* Sr2Ru3O8 in C2/m: derived from displacements and Berry phases for the dielectric response (r2SCAN) ω_min of the polar optical modes 126 cm-1
* AlN (aluminum nitride) in Pmn2_1: r²SCAN calculated density 3.23 g cm⁻³, energy above the convex hull of competing phases 19 meV atom⁻¹, cohesive energy E_c 5.80 eV atom⁻¹; vs measured: AlN (P63mc): cohesive energy 5.76 eV per atom (heats of formation); AlN (wurtzite, P63mc): density 3.26 g/cm³ (300 K)
* BiIn3Te4 in I4/mmm: the Boltzmann equation for a metal (on r2SCAN's electron-phonon coupling, with PBEsol's spin-orbit correction) electron MFP at 300 K (r²SCAN, incl. SOC correction if any) 2.6 nm, phonon contribution to the electrical resistivity at 300 K at the r2SCAN level, with any spin-orbit coupling (SOC) correction included 74.96 μΩ·cm, 300 K resistivity of 8-nm-wide square nanowires from r2SCAN, corrected for spin-orbit interaction where applicable 84.2 μΩ·cm, τ_Drude (300 K, r2SCAN, SOC-corrected where applicable) 3.5 fs, resistivity anisotropy ρ_max/ρ_min (r2SCAN, with any spin-orbit correction) 1.21, phonon-limited resistivity at 300 K along the most conductive direction (r2SCAN, with any spin-orbit correction) 66.34 μΩ·cm
* CaMg2Bi2 in P-3m1, temperature: 300, grain: 50: r²SCAN LTC in the direction of easiest heat flow at 300 K from the phonon Boltzmann equation at the r2SCAN level 4.86 W/(m·K), average LTC at 300 K excluding isotope scattering, from r2SCAN Boltzmann transport calculations 4.76 W/(m·K), fractional four-phonon contribution to the inverse lifetime of heat-carrying phonons at 300 K from Boltzmann transport theory at the r2SCAN level 11.2 %, cutoff MFP giving half of the total lattice thermal conductivity at 300 K by the BTE with the r2SCAN meta-GGA 62.8 nm, aa component of the lattice thermal conductivity tensor at 300 K (BTE with r2SCAN force constants) 4.67 W/(m·K), κ_L along b at 300 K (r2SCAN, phonon BTE) 4.67 W/(m·K); vs measured: thermal conductivity 2.91 W/(m K) (polycrystal, 295 K, less the electrons' part, measured total less Wiedemann-Franz electronic part)
* TiNb2C3 in P-3m1, spin-orbit: if heavy: r²SCAN ω_log 31.8 meV, clean-limit λ_L (r2SCAN, SOC-corrected where applicable) 42 nm, clean-limit coherence length (r2SCAN, with any SOC correction) 59 nm, relative spread of the superconducting gap over the Fermi surface (r2SCAN, with any SOC correction) 31 %, λ × mean-squared phonon energy from r2SCAN (SOC correction included, if any) 1364 meV²
* Na2PdH6 in Fm-3m: r2SCAN+rVV10 shear modulus G 18 GPa, Young's modulus of elasticity 44 GPa
* ZnBeSe2 in R3m: HSE06 (remark: with a line 87% as strong at 77 cm⁻¹) HSE06 main Raman peak position in the region above 50 cm⁻¹ 207 cm-1
* La8Ge10Si8O13 in P-3m1: r²SCAN V/N 19 A^3/atom
* TiW3 in Immm, (114) surface: r²SCAN surface energy γ 3.4 J m⁻²
* Se2S in C2, temperature: 600, bands: hse06, carriers: electrons, doping: 19: strained cells' stresses (r2SCAN+rVV10) longitudinal (P-wave) modulus fed into AMSET 33 GPa
* NaYMg2Cd4Te8 in P-3m1, bands: hse06, direction: fastest, kelvin: 300, field: 100, length: 50: ensemble Monte Carlo (on r2SCAN's valleys corrected by HSE06) μ_e along the field (Monte Carlo) 450 cm²/(V s)
* β-vanadium pentoxide: r²SCAN ion-clamped dielectric constant (r²SCAN) 6.11; vs measured: V2O5 (Pmmn): electronic permittivity 4